Calculated properties

GFN1-xTB (tight binding) run on wurtzite SiGe, +2.4% biaxial strain in the (0001) plane finished: strain energy per atom = 12.79 meV per atom, mean in-plane stress (negative in compression) = 3.514 GPa
PET-OMat-S (machine-learned potential) run on Zn₄SSeTe₂ (Cm), +3% uniaxial strain along [010], other dimensions held finished: strain energy per atom = 5.854 meV per atom, axial stress under uniaxial loading (tensile positive) = 2.363 GPa
HSE06 run on AgCu₂AsS₄ (Pmn2₁) finished: average volume per atom = 19.8 Å³/atom
PBEsol run on Rb₂PdS₂ (Immm) finished: static k value = 9.3
LAK run on ZnAlPS (R3m) (remark: doubtful: it includes the strain energy of another functional's geometry) finished: ΔH_f = -0.94 eV atom⁻¹
r2SCAN run on Y₃InO (Pm3̄m) finished: ΔH_f = -1.59 eV atom⁻¹
HSE03 run on BaAuCdGe₂ (I4̄m2) finished: D(E) averaged from about 0.2 eV below to about 0.2 eV above E_F = 0.245 states/eV per atom
BEEF-vdW run on AuGeTe₄ (C2/m), +1.2% biaxial strain in the (010) plane finished: average volume per atom = 29.5 Å³/atom
PET-OMat-S+D3(BJ) (machine-learned potential) run on GaAl₂P₃ (Imm2), -2% uniaxial strain along [100] finished: orientation-averaged phonon thermal conductivity at 300 K = 41.11 W/m-K, mean phonon thermal conductivity κ_ph at 300 K, excluding phonon-isotope scattering = 42.05 W/m-K
r2SCAN run on Hg₂Cd₃S₄Se (R3m), on the lattice of Hg2Zn3S4Se (remark: without LO-TO splitting) finished: maximum zone-center phonon frequency (no LO-TO splitting) = 360 1/cm
LDA run on BaSrSe₂O₆ (R3̄) finished: average volume per atom = 17.0 Å³/atom
HISS+SOC run on Sr₂CN₂BrI (Cm) finished: theoretical direct band gap = 5.626 eV
WC run on NaInS2 (P-3m1) finished: average volume per atom = 21.3 Å³/atom; vs observed: NaInS2 (R-3m): volume = 20.76 Å³/atom (diffraction)
PET-OMat-S (machine-learned potential) run on YAg₂Si₂ (I4/mmm) finished: Voigt–Reuss–Hill shear modulus = 48.57 GPa, Young's modulus (Voigt–Reuss–Hill average) = 125.0 GPa, C11 = 150.1 GPa, C12 = 64.41 GPa, C13 = 72.30 GPa, C33 = 163.0 GPa
GAM run on BeCd₂HgTe₄ (I4̄2m) finished: ΔH_f = -0.15 eV atom⁻¹
r2SCAN+rVV10 run on LiFeO₆Cl (P312) finished: average volume per atom = 9.4 Å³/atom